Simulation summary

MgCN2 (R-3m) was studied in HSE, where its calculated band gap equals 5.13 eV.
Within LC-ωPBE, KAlMo2O8 (P-3m1) is found to have a calculated band gap of 11.32 eV.
Within HSE, KHS (P2_1/m) is found to have a calculated band gap of 4.39 eV.
CsKCd2SPo2 (Cm) was studied in GGA-PBEsol, where its calculated band gap equals 0.97 eV.
Within optB86b-vdW, SrGaAs (P3m1) is found to have a calculated band gap of 0.39 eV.
Within mBEEF, ScGaAl2N4 (P3m1) (-0.5% uniaxial strain parallel to [0001]) is found to have a calculated band gap of 3.44 eV.
WTaRuNi (Pmmm) was studied in HISS, where its calculated band gap equals 0.00 eV.
ordered PbGe0.5Si0.5 (P3m1) was studied in DFT-LDA, where its calculated band gap equals 0.00 eV.
Within HSE03, Ge5Si3 (P-43m) is found to have a calculated band gap of 0.88 eV.
Na2BaSiS4 (I-42m) was studied in vdW-DF-C09, where its calculated band gap equals 2.91 eV.
ordered Sr0.5Ca0.5O (R-3m) ((11-20) in-plane biaxial strain of -4.5%, no out-of-plane cell relaxation) was studied in r²SCAN, where its calculated band gap equals 3.69 eV.
Within LAK, Ba2TlAlO5 (Imma) (remark: doubtful: so small a gap may close between the k-points) is found to have a calculated band gap of 0.04 eV.
Within HLE17, CdZn3Se4 (Amm2) is found to have a calculated band gap of 1.98 eV. Experiment gives CdZn3Se4 (alloy, F-43m) a band gap of 2.46 eV (film, 15 K, photoluminescence).
Within DD-PBE0, Mg2CdTeSe2 (Cc) is found to have a calculated band gap of 2.90 eV.
Within LDA+SOC, MoPt2Au (P4/mmm) is found to have a calculated band gap of 0.00 eV.
AuAgSn (Imm2) was studied in r²SCAN+SOC, where its calculated band gap equals 0.00 eV.
Within AM05, MgZrCu (P4/nmm) (in the unit cell of MgZrAg) is found to have a calculated band gap of 0.00 eV.
Sn3Si11 (I-4m2) was studied in HSE, where its calculated band gap equals 0.47 eV.
Within r²SCAN+D3(BJ), InGaSSe (P3m1) is found to have a calculated band gap of 0.99 eV.
ZnMoF6 (R-3) was studied in HISS, where its calculated band gap equals 3.51 eV.
half-Heusler TaRhSn was studied in QSGW, where its calculated band gap equals 1.54 eV.
MgZn2S3 (R3m) was studied in HSE, where its calculated band gap equals 3.61 eV.
Within r²SCAN+D3(BJ)-ATM, CaTlO6I (P312) (in the unit cell of BaTlO6I) is found to have a calculated band gap of 1.86 eV.
Within HSE, BaLa2Se3 (P-3m1) is found to have a calculated band gap of 0.00 eV.
Within r²SCAN+D4, ZnInGaSe4 (I-4) is found to have a calculated band gap of 1.52 eV.
HgBe3S2Se2 (Cmm2) was studied in r²SCAN+D3(BJ), where its calculated band gap equals 2.25 eV.
Within SCAN+rVV10, Lu2O3 (Pbcn) is found to have a calculated band gap of 4.53 eV. When Lu2O3 (Ia-3) is measured, the band gap is 5.5 eV (optical edge).
Within rev-vdW-DF2, TiSiC2 (R3m) ((0001) in-plane biaxial strain of -1%) is found to have a calculated band gap of 0.99 eV.
Within HSE, Zn5Sn3Se8 (R-3m) is found to have a calculated band gap of 0.00 eV.
Within HSE03, InSiTe3 (P-31m) (+2.4% biaxial strain in the (0001) plane) is found to have a calculated band gap of 0.83 eV.
Na2SnGeCl6 (R3) (-0.5% uniaxial strain parallel to [1-100]) was studied in PBEsol0, where its calculated band gap equals 5.25 eV.
Within HSE12, TaWMo (Amm2) is found to have a calculated band gap of 0.00 eV.